DFT results

Crystal, Space group, System, Method, Remark, Defect formation energy [eV], experimental value
GaAl2As3, "P3m1, #156", "neutral point defect Vac_As (next to 1 Al and 3 Ga), 24-atom host supercell, chemical potentials taken from the elemental phases", PBE, doubtful: it includes the strain energy of another functional's geometry, 2.85, -
ZnSiN2, "R3m, #160", "neutral point defect Zn_Si, -1.2% biaxial epitaxial strain on (0001) (ordered-phase indexing), 28-atom simulation cell, elemental phases as reference", SevenNet-0 (machine-learned potential), -, 2.45, -
Zr2TiN3, "P-3m1, #164", "neutral point defect Vac_Zr, 24-atom host supercell, chemical potentials taken from the elemental phases", BLYP, doubtful: it includes the strain energy of another functional's geometry, 1.72, -
In3GaP2As2, Amm2, "neutral As-on-In antisite (site 1 of 2), 32-atom cell, from the pure elements", PBE, doubtful: it includes the strain energy of another functional's geometry, 1.47, -
TiSiC2, R3m, "neutral C interstitial, 28-atom cell, from the pure elements", LDA, doubtful: it includes the strain energy of another functional's geometry, 1.46, -
ScIn2AlO6, "R3, #146", "neutral point defect Al_Sc, 40-atom host supercell, chemical potentials taken from the elemental phases", SevenNet-l3i5+D3(BJ) (machine-learned potential), -, 1.63, -
Ba2H3NO6, "P-62m, #189", "neutral point defect Vac_Ba, 24-atom host supercell, chemical potentials taken from the elemental phases", MACE-MPA-0 (machine-learned potential), -, 8.53, -
B2 TiRu, "Pm-3m, #221", "neutral point defect Vac_Ti, supercell size: 32 atoms, chemical potential limit: Ti-rich", LDA, doubtful: it includes the strain energy of another functional's geometry, 4.58, -
WMoSe2Te2, "P-6m2, #187", "neutral point defect Te_W, 24-atom host supercell, chemical potentials taken from the elemental phases", PBE, doubtful: it includes the strain energy of another functional's geometry, 4.45, -
Ge2Si5C, "I-4, #82", "neutral point defect Ge_C, 32-atom host supercell, chemical potentials taken from the elemental phases", r2SCAN, -, 0.72, -
zincblende HgSe, -, "neutral point defect Vac_Se, supercell size: 32 atoms, chemical potential limit: Hg-rich", PBEsol, -, 1.16, -
Te, "Pm-3m, #221", "neutral point defect O_i, 32-atom host supercell, chemical potentials taken from the elemental phases", PBEsol, -, -0.42, -
rocksalt YAs, -, "neutral point defect Vac_Y, supercell size: 32 atoms, chemical potential limit: Y-rich", PBEsol, -, 6.37, -
InAlO3, "C2/m, #12", "neutral point defect Al_In, 30-atom host supercell, chemical potentials taken from the elemental phases", PBE, doubtful: it includes the strain energy of another functional's geometry, -3.30, -
Heusler FeCo2Ge, -, "neutral point defect Vac_Fe, 32-atom host supercell, chemical potentials taken from the elemental phases", PBEsol, -, 0.24, -
CSi2, P3m1, "neutral O interstitial, 24-atom cell, C-rich", r2SCAN, doubtful: it includes the strain energy of another functional's geometry, -3.95, -
WMoS3Se, "P3m1, #156", "neutral point defect Vac_Se, 24-atom host supercell, chemical potentials taken from the elemental phases", r²SCAN+rVV10, doubtful: it includes the strain energy of another functional's geometry, 2.62, -
Pt3Zn3Al2, Pm, "neutral Pt vacancy (site 2 of 3), 32-atom cell, from the pure elements", AM05, doubtful: it includes the strain energy of another functional's geometry, 2.12, -
HfZrCN, R-3m, "neutral Hf-on-Zr antisite, 32-atom cell, from the pure elements", PET-MAD-S 1.6 (machine-learned potential), -, -0.03, -
Ge3Si3N8, C2, "neutral Si vacancy (site 1 of 2), 28-atom cell, from the pure elements", PET-OMat-S (machine-learned potential), -, 9.86, -
Zr2CS MAX phase, -, "neutral point defect H_i, 32-atom host supercell, chemical potentials taken from the elemental phases", LDA, doubtful: it includes the strain energy of another functional's geometry, 0.74, -
GeSi2C2Sn, P3m1, "neutral Sn vacancy, 24-atom cell, from the pure elements", revTPSS, doubtful: it includes the strain energy of another functional's geometry, 3.63, -
Pd, "Fm-3m, #225", "neutral point defect Vac_Pd, 27-atom host supercell, chemical potentials taken from the elemental phases", EAM (force field), -, 1.61, Pd (Fm-3m): vacancy formation energy 1.85 eV (by positron annihilation)
In3AlNP3, Amm2, "neutral In vacancy (next to 1 N), 32-atom cell, from the pure elements", PBE, -, 3.93, -
shandite-type Ni3Sn2S2, -, "neutral point defect Sn_S, 28-atom host supercell, chemical potentials taken from the elemental phases", PBE, -, 1.62, -
Ga-I, -, "neutral point defect B_i, 32-atom host supercell, chemical potentials taken from the elemental phases", optB88-vdW, doubtful: it includes the strain energy of another functional's geometry, 2.36, -
KLiAgI3, Pmm2, "neutral K-on-Ag antisite, 24-atom cell, from the pure elements", PBE, doubtful: it includes the strain energy of another functional's geometry, -1.68, -
cubic CsO4Cl, F-43m, "neutral Cs vacancy, 24-atom cell, from the pure elements", PW91, doubtful: it includes the strain energy of another functional's geometry, 5.84, -
TaWMo2Se8, "Pmm2, #25", "neutral point defect W_Mo (site 2 of 2), 24-atom host supercell, chemical potentials taken from the elemental phases", PET-OMat-S (machine-learned potential), doubtful: it includes the strain energy of another functional's geometry, 0.40, -
TiWAl6, P4/mmm, "neutral Ti vacancy, 32-atom cell, from the pure elements", MACE-MPA-0 (machine-learned potential), -, 2.72, -
MgSnAs2, "R3m, #160", "neutral point defect H_i, 28-atom host supercell, chemical potentials taken from the elemental phases", r2SCAN, doubtful: it includes the strain energy of another functional's geometry, 0.56, -
Hf2TiSe6, "C2/m, #12", "neutral point defect Se_i, 27-atom host supercell, chemical potentials taken from the elemental phases", SevenNet-0 (machine-learned potential), doubtful: it includes the strain energy of another functional's geometry, 1.40, -